Calculated properties

Within DFT-PBEsol, the (100) surface of KCuMnS2 (I-4m2) (3.9 Å film) is found to have a largest local magnetic moment (spin contribution) of 4.082 Bohr magnetons.
Within DFT-PBEsol, Li2MnV3O8 (R3) is found to have a largest local magnetic moment (spin contribution) of 4.028 Bohr magnetons.
Within DFT-r2SCAN, a neutral Zr vacancy in ZrNI (R-3m) (24-atom cell) is found to have a largest local magnetic moment (spin contribution) of 0.504 Bohr magnetons.
Within LDA+U, a nitrogen-on-oxygen substitution (NO) (site 1 of 4) in CdZnSnO4 (Pmc2_1) (12.5% N-doped) is found to have a largest local magnetic moment (spin contribution) of 0.758 Bohr magnetons.
Mn3SnN (R-3m) was studied in DFT-HSE06, where its largest local magnetic moment (spin contribution) equals 3.308 Bohr magnetons. Measurements on Mn3SnN (T1 tetragonal (c/a > 1)) find an ordered moment of 3.5 μB (for Mn, Mn(III) site, approximate, preliminary data, neutron diffraction).
the ilmenite NiTiO3(0001) surface (18.1 Å thick layer) was studied in DFT-r2SCAN (remark: not the ground state), where its largest local magnetic moment (spin contribution) equals 1.612 Bohr magnetons.
Na4CuPdF8 (P-1) was studied in DFT-HSE06, where its largest local magnetic moment (spin contribution) equals 0.808 Bohr magnetons.
TiAlO3 (R-3) was studied in HSE03, where its largest local magnetic moment (spin contribution) equals 0.666 Bohr magnetons.
Al16As4PN11 (I-42m) was studied in HSEsol (remark: doubtful), where its largest local magnetic moment (spin contribution) equals 0.050 Bohr magnetons.
Within DFT-PBE, a tantalum-on-hafnium substitution (TaHf) (site 2 of 2) in ordered HfGe0.5Si0.5O4 (I-4) (1-in-4 replacement) (remark: doubtful) is found to have a largest local magnetic moment (spin contribution) of 0.712 Bohr magnetons.
the Ca2Ti2MnO8(110) surface (C2/m) (15.6 Å thick layer) was studied in B3LYP, where its largest local magnetic moment (spin contribution) equals 2.557 Bohr magnetons.
GeCrTe3 (R-3) was studied in DFT (LDA), where its largest local magnetic moment (spin contribution) equals 3.429 Bohr magnetons. When it is measured, the ordered moment is 3 μB (layered van der Waals crystal, ferromagnetic, single crystal, for Cr, 10 K, magnetization).
LaSb2FeO6 (R3) was studied in DFT-PBEsol, where its largest local magnetic moment (spin contribution) equals 3.914 Bohr magnetons.
Within DFT-PBEsol, a neutral niobium-on-lithium antisite defect (NbLi) in ilmenite LiNbO3 (40-atom supercell) (remark: doubtful) is found to have a largest local magnetic moment (spin contribution) of 0.408 Bohr magnetons.
the CrF3(10-10) surface (R-3c) (7.1 Å thick layer) was studied in DFT-PBEsol, where its largest local magnetic moment (spin contribution) equals 2.356 Bohr magnetons.
the Li2CrO3(010) surface (Cc) (8.4 Å thick layer) was studied in DFT-PBE, where its largest local magnetic moment (spin contribution) equals 2.236 Bohr magnetons.
Within DFT-HSE06, the neutral hafnium self-interstitial (Hf_{i}) in HfAsI (P3m1) (-1% biaxial strain in the (0001) plane of the ordered structure, 27-atom supercell) is found to have a largest local magnetic moment (spin contribution) of 0.174 Bohr magnetons.
Within DFT (LDA), Na2Li4MnCl8 (I4/mmm) is found to have a largest local magnetic moment (spin contribution) of 4.518 Bohr magnetons and a mixing energy relative to Na6MnCl8 and Li6MnCl8 in the Fm-3m structure of 26.23 meV/atom.
Within PBE0, a neutral cadmium-on-tellurium antisite defect (CdTe) (next to 1 Cd and 3 Hg) in ordered Cd0.5Hg0.5Te (P3m1) (36-atom supercell) is found to have a largest local magnetic moment (spin contribution) of 0.000 Bohr magnetons.
MgFeF4 (Cmmm) was studied in DFT-PBE, where its largest local magnetic moment (spin contribution) equals 3.674 Bohr magnetons.
Within DFT-PBE, MgCr2O4 (I4_1/amd) is found to have a largest local magnetic moment (spin contribution) of 2.744 Bohr magnetons. When MgCr2O4 (I41/amd) is measured, the ordered moment is 1.94 μB (for Cr, neutron diffraction).
CoAu3 (Pm-3m) was studied in DFT-PBEsol, where its largest local magnetic moment (spin contribution) equals 1.799 Bohr magnetons.
Within DFT-r2SCAN, the La2FeAlO6(11-20) surface (R-3) (11.1 Å thick layer) (remark: not the ground state) is found to have a largest local magnetic moment (spin contribution) of 3.899 Bohr magnetons.
A neutral indium-on-arsenic antisite defect (InAs) in ordered In0.5Ga0.5P0.75As0.25 (R3m) (32-atom supercell) was studied in WC, where its largest local magnetic moment (spin contribution) equals 0.000 Bohr magnetons.